DFT results

## cubic rubidium cobalt trifluoride [No. 221]
r²SCAN+U results
volumetric mass density: 4.77 g/cm3
E<sub>compound</sub> − E<sub>competing</sub> phases: -27 meV atom⁻¹
expt.: density = 4.757 g/cm³ (perovskite (cubic), 295 K, X-ray)

## orthorhombic ordered NpSe<sub>1.5</sub>S<sub>0.5</sub> [No. 51]
r²SCAN+rVV10 results
volumetric mass density: 8.46 g/cm3
E<sub>compound</sub> − E<sub>competing</sub> phases: -3 meV atom⁻¹
E<sub>coh</sub>: 5.20 eV atom⁻¹
total DOS at the Fermi energy: 0.52 per eV per atom

## tetragonal TiCu<sub>2</sub>Rb<sub>2</sub>S<sub>4</sub> [No. 132]
DD-r²SCANH with spin-orbit coupling results
calculated energy band gap: 3.1 eV
expt.: band gap = 2.19 eV (optical absorption)

## WNiIr2 [Cmcm]
r2SCAN results
total magnetic moment per atom: 0.2 μB/atom

## EuRh2B2 [I4/mmm]
PBE results
volumetric mass density: 8.24 g/cm3
E<sub>compound</sub> − E<sub>competing</sub> phases: 46 meV atom⁻¹
E<sub>coh</sub>: 5.75 eV atom⁻¹
total DOS at the Fermi energy: 0.46 per eV per atom

## CsCa(OH)3 [P63/m]
r2SCAN results
volume: 14 Å^3/atom

## tetragonal PtCo<sub>3</sub> [No. 139]
r2SCAN results
volumetric mass density: 12.72 g/cm3
E<sub>compound</sub> − E<sub>competing</sub> phases: 40 meV atom⁻¹
E<sub>coh</sub>: 5.04 eV atom⁻¹
total DOS at the Fermi energy: 0.71 per eV per atom

## wurtzite-stannite SnHgAg<sub>2</sub>Se<sub>4</sub>
PBE results
total magnetic moment per atom: 0.0 μB/atom

## orthorhombic CuCs<sub>2</sub>As [No. 63]
r2SCAN results
total magnetic moment per atom: 0.0 μB/atom

## monoclinic Al<sub>3</sub>Ga<sub>2</sub>Li<sub>5</sub>S<sub>10</sub> [No. 5]
PBE results
calculated energy band gap: 3.2 eV

## orthorhombic chromium ferrite [No. 74], transition: Curie
r²SCAN+U fit to orders, Monte Carlo results
Curie temperature from energy mapping: 379 K
expt.: Fe2CrO4 (spinel, Fd-3m): Curie temperature = 473 K

## hexagonal tripotassium phosphide [No. 185]
LAK results
total magnetic moment per atom: 0.0 μB/atom